Simulation summary

(110) tetragonal YSc<sub>2</sub>N<sub>3</sub> surface (I4/mmm), 9.3 Å film by PBEsol → surface energy per unit area 1.1 J m⁻²
(001) rutile vanadium dioxide surface, 7.1 Å film by PBE → average nearest-neighbor distance 1.834 Å, film thickness measured between the outermost atomic centers 5.662 Å, closest atom–atom distance 1.768 Å
(010) orthorhombic MgZn<sub>2</sub>O<sub>3</sub> surface (Imm2), 9.7 Å film by HSE06@PBE → theoretical lowest direct band-gap energy E<sub>dir</sub> 3.526 eV [experimental value: MgZn2O3 (alloy, P63mc): band gap = 3.99 eV (film, optical transmission)]
hexagonal Li<sub>6</sub>PtPb<sub>2</sub> (P-62m), Sn incorporated on the Pb sublattice (Sn<sub>Pb</sub>), 1 in 6 by LDA (remark: doubtful) → density of electronic states g(E) within roughly 0.4 eV on either side of the Fermi level 0.253 states/eV per atom